Computed values

PBE0@PBE run on monoclinic ordered Ga0.5Al1.5O3 (space group Cm) finished: calculated widest band gap in the vicinity of the Fermi level = 6.466 eV, calculated ε(lowest unoccupied) − ε(highest occupied) = 6.466 eV [experiment: Ga0.5Al1.5O3 (alloy, R-3c): band gap 7.88 eV (film, XPS energy-loss onset)]
SevenNet-l3i5 (machine-learned potential) run on monoclinic Al2InN8Sc4Y (space group Pm) finished: heat of formation = -1.4 eV per atom
PBE run on trigonal MoW2(10-10) surface (space group P-3m1), 3.9 Å film finished: electronic density of states near the Fermi level (within about 0.2 eV) = 1.017 states/eV per atom
PBEsol run on orthorhombic ordered Sn0.5Si0.5O2 (space group C2221) finished: me* = 0.54 m_0